rhombohedral Ga6InAs7 in No. 160, -1.6% equibiaxial strain in (0001)
functional: DFT (r2SCAN)
volume: 23.0 Å³ per atom

tetragonal Fe2Mo3 in No. 123
functional: BEEF-vdW
remark: doubtful: it includes the strain energy of another functional's geometry
energy of formation: 0.18 eV per atom

In2SnTe in I-42d
functional: DFT (PBEsol)
bulk modulus: 36 GPa

YNi4SnAl2 in R-3m
functional: DFT-LDA
energy of formation: -0.42 eV per atom

Ba3CaIr2O8 in P-3m1
functional: DFT (r2SCAN)
net moment: 0.14 μB per atom

rhombohedral HfMn2MgO6 in No. 146
functional: MACE-MPA-0 (machine-learned potential)
remark: without LO-TO splitting
top optical phonon: 595 cm⁻¹

GeSc2Te4 in I-4
functional: PET-MAD-S 1.6 (machine-learned potential)
elastic constant C44: 6.31 GPa
Poisson's ratio (Hill average): 0.381
longitudinal speed of sound in a polycrystal: 2.484 km/s
transverse speed of sound in a polycrystal: 1.091 km/s
elastic Debye temperature: 109.5 K

C3H3ClN2O3 in P21/m
functional: r2SCAN+rVV10
volume: 10.9 Å³ per atom

tetragonal CrV7 in No. 139
functional: MACE-MPA-0 (machine-learned potential)
elastic constant C44: 21.92 GPa
Poisson's ratio (Hill average): 0.413
longitudinal speed of sound in a polycrystal: 6.309 km/s
transverse speed of sound in a polycrystal: 2.433 km/s
elastic Debye temperature: 349.2 K

orthorhombic AgCNO in No. 58
functional: DFT (r2SCAN)
onset of strong absorption (10 per μm): 4.629 eV
reflectance at 589 nm: 9.637 %
refractive index at 589 nm: 1.900
extinction coefficient at 589 nm: 0.000
refractive index at 193 nm: 2.359
extinction coefficient at 193 nm: 0.664

monoclinic PdHF6 in No. 12, -0.75% equibiaxial strain in (001)
functional: rev-vdW-DF2
energy relative to the unstrained cell: 0.723 meV/atom
mean in-plane stress, positive in tension: -0.315 GPa

orthorhombic scandium oxide in No. 61
functional: DFT (PBEsol)
lowest optical phonon at the zone centre (negative if imaginary): 85.44 cm⁻¹
mean electronic relative permittivity: 4.925
long-wavelength refractive index (mean over directions): 2.219
experimental value: Sc2O3 (Ia-3): electronic permittivity 4 (from n squared), refractive index 1.9943 (single crystal, at 589.3 nm, small-prism refractometry)